Simulation summary

MS-PBEl run on Pt₃Si₂ in P-3m1 finished: atomic volume = 15.7 Å^3/atom
MS0 run on γ-Si3N4 in Fd-3m, +2.4% uniaxial strain along [001] finished: atomic volume = 8.4 Å^3/atom [experiment: unstrained Si3N4 (P63/m): volume 10.40 Å³/atom (295 K, diffraction)]